Formula; Symmetry; System; Functional; Result; experiment
PbSi4C5; R3m; -; GFN1-xTB (tight binding); lowest ω_opt(Γ) (< 0 if imaginary) 79.99 1/cm; -
tetragonal YPO4; -; +6.75% shear deformation between [100] and [001]; DFT (PBEsol); lowest ω_opt(Γ) (< 0 if imaginary) 108.3 1/cm; -
Ni-Au-Ag-Sn compound Ni4Au3Ag2Sn3; P-3m1; -; MACE-MPA-0 (machine-learned potential); lowest ω_opt(Γ) (< 0 if imaginary) 32.11 1/cm; -
CuPt-ordered InGaSb2; -; under 8 GPa pressure; DFT (PBE); lowest ω_opt(Γ) (< 0 if imaginary) 20.02 1/cm; -
magnesium cadmium sulfide (MgCdS2); P3m1; fixed MgCdSe2 cell; DFT (PBEsol); "lowest ω_opt(Γ) (< 0 if imaginary) 31.26 1/cm; mean electronic dielectric constant ε∞ 5.168; direction-averaged n(0) 2.273"; -
tin nitride (Sn3N4); P31c; -; SevenNet-l3i5 (machine-learned potential); lowest ω_opt(Γ) (< 0 if imaginary) 64.05 1/cm; -
Na3Cl2Br; P-6m2; -; SevenNet-0 (machine-learned potential); lowest ω_opt(Γ) (< 0 if imaginary) 52.47 1/cm; -
hafnium chromium nitride (HfCrN2); P4/mmm; -; MACE-MPA-0 (machine-learned potential); lowest ω_opt(Γ) (< 0 if imaginary) 116.4 1/cm; -
ZrSi5N8; I-4; -; PET-MAD-S 1.6 (machine-learned potential); lowest ω_opt(Γ) (< 0 if imaginary) 89.22 1/cm; -
ruthenium boride (RuB2); Pmmn; ε_biax = +1.6% in the (001) plane; MACE-MPA-0 (machine-learned potential); lowest ω_opt(Γ) (< 0 if imaginary) 139.2 1/cm; -
molybdenum platinum silicide (MoPtSi); F-43m; -; DFT (PBE); lowest ω_opt(Γ) (< 0 if imaginary) 210.3 1/cm; -
indium gallium aluminum nitride (InGa3Al2N6); Cm; -; PET-MAD-S 1.6 (machine-learned potential); lowest ω_opt(Γ) (< 0 if imaginary) 113.3 1/cm; -
manganese telluride (MnTe2); Fd-3m; -; PET-OMat-S (machine-learned potential); lowest ω_opt(Γ) (< 0 if imaginary) 45.97 1/cm; -
AlB3N2As2; P3m1; -; GFN1-xTB (tight binding); lowest ω_opt(Γ) (< 0 if imaginary) -119.5 1/cm; -
lithium arsenide (Li3As); Fm-3m; -; PET-OMat-S (machine-learned potential); lowest ω_opt(Γ) (< 0 if imaginary) 174.7 1/cm; -
C15 LaAl2; -; under 3 GPa pressure; PET-OMAD-S (machine-learned potential); lowest ω_opt(Γ) (< 0 if imaginary) 88.34 1/cm; -
titanium aluminum nitride (Ti3AlN); Pm-3m; under 3 GPa pressure; PET-MAD-S 1.6 (machine-learned potential); lowest ω_opt(Γ) (< 0 if imaginary) 227.4 1/cm; -
In6GaNAs6; R3m; -; PET-OMat-S (machine-learned potential); lowest ω_opt(Γ) (< 0 if imaginary) -99.41 1/cm; -
tungsten molybdenum telluride (WMoTe4); -; two-dimensional structure, +1.6% equibiaxial in-plane strain; DFT (r2SCAN); lowest ω_opt(Γ) (< 0 if imaginary) 71.93 1/cm; -
scheelite-type CaWO4; -; -; DFT (r2SCAN); lowest ω_opt(Γ) (< 0 if imaginary) 84.83 1/cm; -
Cd5S2SeTe2; R3m; -; DFT (r2SCAN); lowest ω_opt(Γ) (< 0 if imaginary) 21.00 1/cm; -
rock salt NaBr; -; +1% [001] uniaxial strain; PBEsol+D3(BJ); "lowest ω_opt(Γ) (< 0 if imaginary) 145.6 1/cm; mean electronic dielectric constant ε∞ 3.002; direction-averaged n(0) 1.732; signed birefringence (nε − nω) 0.000"; unstrained NaBr (Fm-3m): electronic permittivity 2.59, refractive index 1.6412 (at 589.3 nm)
aluminum niobium oxide (AlNbO4); P2/c; -; SevenNet-l3i5 (machine-learned potential); lowest ω_opt(Γ) (< 0 if imaginary) 133.7 1/cm; -
WSSe; -; two-dimensional structure; Stillinger-Weber (force field); lowest ω_opt(Γ) (< 0 if imaginary) 126.7 1/cm; -
lutetium silver tantalum oxide (LuAgTa4O12); P-1; -; PET-MAD-S 1.6 (machine-learned potential); lowest ω_opt(Γ) (< 0 if imaginary) 55.76 1/cm; -
hexagonal-diamond Ge; P63/mmc; -; PET-OMAD-S (machine-learned potential); lowest ω_opt(Γ) (< 0 if imaginary) 60.13 1/cm; -
MgSiAs2; R-3m; ε_biax = +1% in the (0001) plane; MACE-MPA-0 (machine-learned potential); lowest ω_opt(Γ) (< 0 if imaginary) 118.2 1/cm; -
2H-GaAs; -; +2.4% [11-20] uniaxial strain; Tersoff (force field); lowest ω_opt(Γ) (< 0 if imaginary) 97.04 1/cm; -
sodium tantalum niobium sulfide (Na2TaNbS6); Fm-3m; -; PET-MAD-S 1.6+D3(BJ) (machine-learned potential); lowest ω_opt(Γ) (< 0 if imaginary) -108.9 1/cm; -
potassium sodium chloride (KNaCl2); R-3m; -; RPBE; lowest ω_opt(Γ) (< 0 if imaginary) 86.95 1/cm; -
Li2H2AsCl; Pmm2; -; PET-OMat-S (machine-learned potential); lowest ω_opt(Γ) (< 0 if imaginary) -1789 1/cm; -
cesium lanthanum sulfide (CsLaS2); R-3m; ε_biax = +3% in the (0001) plane; DFT (PBE); lowest ω_opt(Γ) (< 0 if imaginary) 53.63 1/cm; -